Simulation summary

Within PBEsol, Ni₂SeTe (space group P3̄m1) (remark: doubtful) is found to have a near-Fermi-level density of states (DOS, window half-width ≈ 0.2 eV) of 0.598 states/eV per atom. Within PBE, 24R-SiC (space group R3m) (+2.4% biaxial strain in the (0001) plane, other dimensions held) is found to have an average nearest-neighbor distance ⟨d_NN⟩ of 1.909 Å, a shortest center-to-vertex distance in the Si coordination polyhedron of 1.907 Å and a maximum first-shell Si–neighbour separation r_max of 1.934 Å. Within LDA, Rb₂AuInI₆ (space group Fm3̄m) is found to have a near-Fermi-level density of states (DOS, window half-width ≈ 0.2 eV) of 0.220 states/eV per atom. TiO₂ (space group Pa3̄) (lattice parameters set to SnO₂ values) was studied in PET-MAD-S 1.6+D3(BJ) (machine-learned potential), where its polycrystalline P-wave velocity equals 7.523 km s⁻¹, its aggregate shear-wave velocity V_S equals 4.218 km s⁻¹ and its Debye temperature from elastic wave velocities equals 629.2 K. As measured, unstrained TiO2 (phase not stated) has a longitudinal speed of sound of 9.15 km/s (298 K) and a Debye temperature of 760 K (calorimetric, low-temperature limit). As measured, unstrained TiO2 (rutile, P42/mnm) has a transverse speed of sound of 5400 m/s, or 5.4 km/s (average value). cubic SrSnO3 (space group Pm-3m) was studied in r²SCAN, where its G_VRH equals 102.5 GPa, its VRH-averaged elastic modulus E equals 256.2 GPa, its C11 equals 327.1 GPa, its C12 equals 92.45 GPa and its C44 equals 93.70 GPa. GeSc₂Se₂Te₂ (space group Imm2) was studied in SevenNet-l3i5 (machine-learned potential), where its mean atomic volume equals 26.7 Å³/atom. P-AuBr was studied in MACE-MPA-0+D3(BJ) (machine-learned potential), where its mean atomic volume equals 27.5 Å³/atom. When it is measured, the volume is 28.02 Å³/atom (diffraction). Li2SrNb2O7 (space group I4/mmm) (+1% biaxial strain in the (001) plane) was studied in PBE, where its m_e* equals 0.43 m_0. Within r²SCAN, ScZrTaV (space group Pmm2) ((001) plane strained biaxially by +2.25%) is found to have a calculated energy band gap of 0.00 eV. Al₈As₇Sb (space group Pm) was studied in HSEsol, where its calculated direct band gap equals 1.928 eV. Within PBE, MgHfTa2O8 (space group C2) is found to have a calculated direct band gap of 3.901 eV. Within PBE+D3(BJ), WMoS₂Te₂ (space group Pm) ([010] axis strained uniaxially by +1.6%) is found to have a near-Fermi-level density of states (DOS, window half-width ≈ 0.4 eV) of 0.319 states/eV per atom, an E_strained − E_unstrained of 2.063 meV atom⁻¹ and a tension-positive uniaxial stress of 1.840 GPa. Within revPBE, Cs₆CoZnCl₁₀ (space group I4̄2m) (-2.4% axial strain along [110] at fixed cross-section) is found to have a magnetic moment of 0.17 μB per atom. Within LDA, ZrNi₄Zn (space group F4̄3m) ([001] axis strained uniaxially by +1.6%) is found to have a near-Fermi-level density of states (DOS, window half-width ≈ 0.2 eV) of 0.587 states/eV per atom, an E_strained − E_unstrained of 1.627 meV atom⁻¹ and a tension-positive uniaxial stress of 2.687 GPa. Within r2SCAN+D3(BJ), WMo3Se3Te5 (space group Pm) (+3% biaxial strain in the (001) plane) is found to have a near-Fermi-level density of states (DOS, window half-width ≈ 0.4 eV) of 0.311 states/eV per atom, an E_strained − E_unstrained of 21.65 meV atom⁻¹ and a mean in-plane normal stress in the tension-positive convention of 4.620 GPa. HfO2 (space group Pca21) (+1.5% biaxial strain in the (001) plane) was studied in HSE06@PBE, where its calculated energy band gap equals 6.29 eV. When unstrained HfO2 (phase not stated) is measured, the band gap is 5.78 eV.